First-principles data

* barium indium oxide (space group Pmm2): PBEsol D_calc 6.485 g/cm3, average distance from each atom to its closest neighbor 2.200 angstrom, a-axis length 4.111 angstrom, unit-cell parameter b 8.577 angstrom, c-axis lattice parameter 4.244 angstrom, shortest interatomic distance involving In 2.037 angstrom
* BaAl2HfO6 (space group R32): PBE D_calc 6.926 g/cm3, average distance from each atom to its closest neighbor 2.013 angstrom, a-axis length 5.393 angstrom, c-axis lattice parameter 13.30 angstrom, average Hf-site bond length (3 nearest neighbors) 2.055 angstrom
* HfWS2Se2 (space group P3m1): PBE+D3(BJ) D_calc 7.884 g/cm3, average distance from each atom to its closest neighbor 2.521 angstrom, a-axis length 3.386 angstrom, c-axis lattice parameter 12.39 angstrom, average Hf-site bond length (6 nearest neighbors) 2.577 angstrom
* Cs2AgMnF6 (space group Fm-3m): PBEsol D_calc 5.421 g/cm3, average distance from each atom to its closest neighbor 2.227 angstrom, a-axis length 8.728 angstrom, average Cs-site bond length (12 nearest neighbors) 3.094 angstrom
* half-Heusler yttrium platinum bismuth, uniaxially strained by +0.8% along [001]: PBEsol D_calc 11.11 g/cm3, average distance from each atom to its closest neighbor 2.882 angstrom, minimum distance from Pt to its nearest neighbors 2.882 angstrom, longest center-to-vertex distance in the Pt coordination polyhedron 2.882 angstrom, average strain perpendicular to the loading direction -0.242 %
* HgPbF3 (space group R3c): PBEsol D_calc 8.996 g/cm3, average distance from each atom to its closest neighbor 2.416 angstrom, a-axis length 6.656 angstrom, c-axis lattice parameter 13.42 angstrom, average Pb-site bond length (6 nearest neighbors) 2.455 angstrom
* Re2S3Se (space group P3m1): PBE+D3(BJ) D_calc 8.781 g/cm3, average distance from each atom to its closest neighbor 2.414 angstrom, a-axis length 3.131 angstrom, c-axis lattice parameter 12.19 angstrom, average Re-site bond length (6 nearest neighbors) 2.434 angstrom
* WSnTe4 (space group P2/m): r2SCAN D_calc 7.334 g/cm3, average distance from each atom to its closest neighbor 2.768 angstrom, a-axis length 6.542 angstrom, unit-cell parameter b 3.753 angstrom, c-axis lattice parameter 7.515 angstrom, interaxial angle β in the conventional cell 94.04 degrees
* Sn2CuCo (space group Pmn21): PBE D_calc 8.708 g/cm3, average distance from each atom to its closest neighbor 2.615 angstrom, a-axis length 3.965 angstrom, unit-cell parameter b 6.413 angstrom, c-axis lattice parameter 5.398 angstrom, average Sn-site bond length (6 nearest neighbors) 2.715 angstrom
* Ru5Lu (space group P6/mmm): PBE D_calc 11.29 g/cm3, average distance from each atom to its closest neighbor 2.662 angstrom, a-axis length 5.147 angstrom, c-axis lattice parameter 4.362 angstrom, mean first-shell distance at the Ru site 2.617 angstrom
* Ti2N2O (space group I4/mmm): PBE D_calc 3.247 g/cm3, average distance from each atom to its closest neighbor 1.894 angstrom, a-axis length 3.785 angstrom, c-axis lattice parameter 9.975 angstrom, average Ti-site bond length (4 nearest neighbors) 1.962 angstrom
* B2 AlPt (space group Pm-3m): PBE D_calc 12.51 g/cm3, average distance from each atom to its closest neighbor 2.675 angstrom, a-axis length 3.089 angstrom, average Pt-site bond length (8 nearest neighbors) 2.675 angstrom [experimental value: AlPt (P213): density = 12.8 g/cm³ (X-ray)]
* FeCdO2 (space group P4/mmm): PBEsol D_calc 7.256 g/cm3, average distance from each atom to its closest neighbor 2.051 angstrom, a-axis length 3.821 angstrom, c-axis lattice parameter 3.138 angstrom, average Cd-site bond length (8 nearest neighbors) 2.472 angstrom
* cubic lanthanum aluminum oxide (space group Pm-3m), (001) biaxial strain, ε = +2.25%: LDA D_calc 6.558 g/cm3, average distance from each atom to its closest neighbor 2.036 angstrom, minimum distance from La to its nearest neighbors 2.660 angstrom, longest center-to-vertex distance in the La coordination polyhedron 2.709 angstrom, (001) out-of-plane strain -1.525 % [experimental value: unstrained LaAlO3 (perovskite, R-3c): density = 6.532 g/cm³ (from unit-cell volume)]
* α-caesium antimony chloride (space group P-3m1): PBE D_calc 3.183 g/cm3, average distance from each atom to its closest neighbor 2.877 angstrom, a-axis length 7.810 angstrom, c-axis lattice parameter 9.494 angstrom, mean first-shell distance at the Cl site 2.681 angstrom [experimental value: a = 7.633, c = 9.345 Å]
* Bi2TaSbO10 (space group P4mm): PBEsol D_calc 5.031 g/cm3, average distance from each atom to its closest neighbor 1.953 angstrom, a-axis length 5.448 angstrom, c-axis lattice parameter 9.794 angstrom, average Bi-site bond length (5 nearest neighbors) 2.026 angstrom
* ZrSiC2 (space group P3m1): PBE D_calc 4.422 g/cm3, average distance from each atom to its closest neighbor 1.991 angstrom, a-axis length 3.342 angstrom, c-axis lattice parameter 11.13 angstrom, average Zr-site bond length (4 nearest neighbors) 2.149 angstrom
* CsCl-type ruthenium monoaluminide: PBE D_calc 7.846 g/cm3, average distance from each atom to its closest neighbor 2.601 angstrom, a-axis length 3.004 angstrom, average Al-site bond length (8 nearest neighbors) 2.601 angstrom [experimental value: density = 7.87 g/cm³ (CsCl type (B2), theoretical density), a = 2.992 Å (quoted from Fleischer et al.)]
* B2 IrLu (space group Pm-3m), (001) biaxial strain, ε = +0.5%: r2SCAN D_calc 16.23 g/cm3, average distance from each atom to its closest neighbor 2.900 angstrom, minimum distance from Ir to its nearest neighbors 2.900 angstrom, longest center-to-vertex distance in the Ir coordination polyhedron 2.900 angstrom, (001) out-of-plane strain -0.399 %
* Pt2NCl (space group P42): PBE D_calc 8.690 g/cm3, average distance from each atom to its closest neighbor 2.012 angstrom, minimum distance from Cl to its nearest neighbors 2.330 angstrom, longest center-to-vertex distance in the Cl coordination polyhedron 2.488 angstrom
* VWSe2Te2 (space group P3m1): rev-vdW-DF2 D_calc 7.866 g/cm3, average distance from each atom to its closest neighbor 2.587 angstrom, a-axis length 3.432 angstrom, c-axis lattice parameter 13.41 angstrom, average V-site bond length (6 nearest neighbors) 2.594 angstrom
* calcium difluoride (space group P42/mnm), at a pressure of 2.5 GPa: PBEsol D_calc 2.838 g/cm3, average distance from each atom to its closest neighbor 2.214 angstrom, shortest interatomic distance involving Ca 2.214 angstrom [experimental value: CaF2 (cubic, Fm-3m) at ambient pressure: density = 3.18 g/cm³ (293 K)]
* Sr2TiBiO6 (space group P4/mmm): PBEsol D_calc 6.316 g/cm3, average distance from each atom to its closest neighbor 2.164 angstrom, a-axis length 5.800 angstrom, c-axis lattice parameter 4.127 angstrom, average Bi-site bond length (6 nearest neighbors) 2.136 angstrom
* TaNbC2 (space group P4/mmm): PBE D_calc 11.00 g/cm3, average distance from each atom to its closest neighbor 2.238 angstrom, a-axis length 3.170 angstrom, c-axis lattice parameter 4.476 angstrom, average Nb-site bond length (6 nearest neighbors) 2.240 angstrom
* MnSiO4 (space group Cmmm): PBE (remark: not the ground state) D_calc 4.639 g/cm3, average distance from each atom to its closest neighbor 1.818 angstrom, a-axis length 6.158 angstrom, unit-cell parameter b 6.169 angstrom, c-axis lattice parameter 2.771 angstrom, average Si-site bond length (6 nearest neighbors) 1.804 angstrom
* SnCSi2O8 (space group Imm2): r2SCAN D_calc 4.388 g/cm3, average distance from each atom to its closest neighbor 1.568 angstrom, a-axis length 5.759 angstrom, unit-cell parameter b 6.133 angstrom, c-axis lattice parameter 6.747 angstrom, average C-site bond length (6 nearest neighbors) 2.032 angstrom
* InNa (space group Fd-3m): PBE D_calc 4.458 g/cm3, average distance from each atom to its closest neighbor 3.218 angstrom, a-axis length 7.433 angstrom, shortest interatomic distance involving In 3.218 angstrom [experimental value: density = 4.7 g/cm³ (B32), a = 7.312 Å (NaTl type (B32))]
* Li2CSe3 (space group P63/mcm): PBE D_calc 3.792 g/cm3, average distance from each atom to its closest neighbor 2.177 angstrom, a-axis length 6.168 angstrom, c-axis lattice parameter 6.985 angstrom, mean first-shell distance at the Se site 1.881 angstrom
* LiC (space group Fm-3m): PBEsol D_calc 1.694 g/cm3, average distance from each atom to its closest neighbor 2.102 angstrom, a-axis length 4.204 angstrom, shortest interatomic distance involving Li 2.102 angstrom [experimental value: LiC (orthorhombic, Immm): density = 1.31 g/cm³ (X-ray)]
* Hf2Hg (space group I4/mmm): PBEsol D_calc 14.74 g/cm3, average distance from each atom to its closest neighbor 3.017 angstrom, a-axis length 3.292 angstrom, c-axis lattice parameter 11.59 angstrom, average Hg-site bond length (12 nearest neighbors) 3.109 angstrom [experimental value: a = 3.345, c = 11.496 Å]
* In2Ga3NAs4 (space group R3m): r2SCAN D_calc 5.600 g/cm3, average distance from each atom to its closest neighbor 2.345 angstrom, a-axis length 3.979 angstrom, c-axis lattice parameter 48.82 angstrom, average N-site bond length (4 nearest neighbors) 2.260 angstrom
* MnCaF2I2 (space group R-3m): PBE D_calc 3.135 g/cm3, average distance from each atom to its closest neighbor 2.332 angstrom, a-axis length 5.872 angstrom, c-axis lattice parameter 20.58 angstrom, average Mn-site bond length (2 nearest neighbors) 2.553 angstrom